DFT-HSE06 gives FeMn2Ge (space group F-43m) (remark: doubtful) a C11 of -24.71 GPa, a C12 of 86.12 GPa and a C44 of -68.44 GPa. DFT-PBEsol gives Pd5Co (space group P-62m) (+2.25% biaxial strain in the (10-10) plane) (remark: without LO-TO splitting) a highest-frequency Γ mode without LO–TO splitting of 212 1/cm. DFT-PBEsol predicts that Mg2AlGeP (space group P21/m) has a ΘD (elastic) of 336.4 K. DFT-PBEsol predicts that GaAl3N4 (space group C2/m) (-0.5% biaxial strain in the (001) plane) has a strain energy per atom of 0.834 meV/atom and a direction-averaged in-plane stress σip (positive for tension) of -2.783 GPa. DFT-PBEsol predicts that K3VS2Se2 (space group Cmm2) has a VRH shear modulus G of 2.76 GPa, a Hill-averaged Young's modulus of 7.37 GPa, a Poisson's ratio (Hill) of 0.335, a longitudinal wave velocity of the polycrystalline aggregate of 2.798 km/s and a transverse acoustic velocity vT in polycrystalline form of 1.395 km/s. DFT (LDA) predicts that ZnLiRbF6 (space group P312) (+1.5% uniaxial strain along [0001], other dimensions held) has a lowest optical-branch frequency at the BZ center (negative for an imaginary mode) of 22.28 1/cm. rVV10 gives In2Se5S (space group P1) a volume per atom of 28.8 Å³/atom. MACE-MPA-0 (machine-learned potential) gives Z-phase TaCrN (space group P4/nmm) (+1.5% biaxial strain in the (001) plane) (remark: without LO-TO splitting) a highest-frequency Γ mode without LO–TO splitting of 405 1/cm. HSE06+D3 predicts that rhombohedral WS2 (remark: without LO-TO splitting) has a highest-frequency Γ mode without LO–TO splitting of 457 1/cm. As measured, WS2 (P63/mmc) has a highest zone-centre phonon of 438.3 cm⁻¹ (powder, 300 K, infrared reflectance). DFT-PBEsol predicts that PbPt5 (space group Cmmm) has a lowest optical-branch frequency at the BZ center (negative for an imaginary mode) of 60.90 1/cm. HSE06+D3(BJ) gives Hf3TeSe5 (space group P31m) a volume per atom of 24.7 Å³/atom. PET-OMAD-S (machine-learned potential) predicts that NaAlS2 (space group P-4m2) has a volume per atom of 22.6 Å³/atom. DFT-r2SCAN predicts that ZrY3O (space group Pm-3m) has a volume per atom of 22.7 Å³/atom. PET-OMat-S (machine-learned potential) gives Al6Ni2W3Nb (space group R3m) a heat of formation of -0.29 eV per atom. PBEsol+SOC gives FeAs2 (space group I4/mcm) a N(E) within ~0.2 eV of EF of 0.620 states/eV per atom. r2SCAN+D3(BJ) predicts that ScY3O6 (space group R-3) has a volume per atom of 14.0 Å³/atom.